Computed values

wurtzite Al0.67Sc0.33N with Ga on 16.7% of the cation sites, (0001) film at 0% biaxial strain, one quasi-random Al24Sc16Ga8N48 cell / LDA (remark: not checked against measurements) / lattice constant a 3.249 Å / lattice constant c 4.984 Å
perovskite CaTiO3 with 1 Ti for Ca and 1 Ca vacancy in 8 formula units, lowest arrangement found, stress-free, space group Pmm2, pseudocubic axes a ≤ b ≤ c / r2SCAN+rVV10 (remark: not checked against measurements) / lattice constant a 3.741 Å / lattice constant b 3.771 Å / lattice constant c 3.869 Å / volume per formula unit 54.58 Å³ / mean bond angle at the anions that join octahedra 149.7 degrees
ZnO with 33.3% cation-site Mg doping in the layered-hexagonal (h-BN-type) phase, layers held planar, in-plane cell vectors of the wurtzite phase's (0001) plane scaled by -3% biaxial strain, one special quasi-random Zn32Mg16O48 cell / LDA (remark: not checked against measurements) / lattice constant a 3.108 Å / lattice constant c 5.466 Å
AlN with 33.3% cation-site Y doping in the layered-hexagonal (h-BN-type) phase, layers held planar, zero external stress, random alloy modelled by one Al32Y16N48 SQS / r2SCAN (remark: not checked against measurements) / lattice constant a 3.525 Å / lattice constant c 4.569 Å
w-GaN:B with B at 25% of cation sites, zero external stress, random alloy modelled by one Ga36B12N48 SQS / PBEsol (remark: not checked against measurements) / lattice constant a 3.022 Å / lattice constant c 4.969 Å
B-alloyed layered hexagonal AlN (buckling fixed at zero) with an overall B cation fraction of 16.7% and doped and undoped layers alternating along the c axis, Al40B8N48 periodic cell, no epitaxial constraint, relaxed lattice / r2SCAN+rVV10 (remark: not checked against measurements) / lattice constant a 3.202 Å / lattice constant c 4.225 Å
C54-TiSi2, a < b < c axis setting / PBEsol / lattice constant a 4.7604 Å / lattice constant b 8.1788 Å / lattice constant c 8.5009 Å; vs expt.: a = 4.8, b = 8.27, c = 8.55 Å (quoted from Rosenkranz and Frommeyer, on the paper's own axes)
Y/Mo co-substituted anatase TiO2 with 2 Y and 1 Mo on the Ti sublattice per 8 f.u., most stable of the configurations tested, unstressed, P1 space group, axes in the ideal anatase setting with a ≤ b / PBEsol (remark: not checked against measurements; the anatase cell is partly reconstructed) / lattice constant a 3.716 Å / lattice constant b 3.819 Å / lattice constant c 10.616 Å / volume per formula unit 37.01 Å³ / largest deviation of a cell angle from 90° 10.2 degrees